- CuPt2F12 (P-1): HSE06 theoretical smallest direct gap 0.95 eV
- WSe₂ (#187): HSE06 theoretical smallest direct gap 1.96 eV, theoretical band gap with SOC 1.42 eV, theoretical minimum vertical band gap in the presence of SOC 1.62 eV [lab value: WSe2 (P-6m2): optical gap 1.61 eV (film, 1 layer, optical absorption edge); WSe2 (P63/mmc): smallest direct gap 1.62 eV (spectroscopic ellipsometry)]
- SiO₂ (#33): HSE06 theoretical smallest direct gap 7.62 eV, theoretical band gap with SOC 7.62 eV [lab value: SiO2 (P42/mnm): optical gap 8.75 eV (single crystal, 290 K, optical absorption threshold); SiO2 (quartz, P3121): band gap 9.0 eV (approximate)]
- NiRh₂Se₄ (#12): HSE06 theoretical smallest direct gap 0.70 eV
- LuBiO4 (C2/c): HSE06 theoretical smallest direct gap 2.11 eV, theoretical band gap with SOC 2.07 eV, theoretical minimum vertical band gap in the presence of SOC 2.14 eV
- CoGaCrO₄ (#91): r2SCAN+U theoretical smallest direct gap 3.01 eV
- KBi₃O₄Cl₂ (#63): r2SCAN theoretical smallest direct gap 3.10 eV, theoretical band gap with SOC 2.81 eV
- Rb₄HI₂Cl (#10): HSE06 theoretical smallest direct gap 4.73 eV, theoretical band gap with SOC 4.59 eV, theoretical minimum vertical band gap in the presence of SOC 4.71 eV